First-principles data

compound	symmetry	functional	result	lab value
LiPdGa₂	Fm3̄m, No. 225	DFT-PBEsol	density 7.462 g/cm3; average nearest-neighbor distance ⟨d_NN⟩ 2.634 Å; lattice parameter a 6.082 Å; ⟨d_NN⟩ (Pd site, 8-fold coordination) 2.634 Å	a = 6.055 Å (diffraction)
MgZn2Te3	I-4m2	DFT-PBEsol	density 5.013 g/cm3; average nearest-neighbor distance ⟨d_NN⟩ 2.662 Å; lattice parameter a 4.362 Å; unit-cell parameter c 18.72 Å; ⟨d_NN⟩ (Mg site, 4-fold coordination) 2.767 Å	-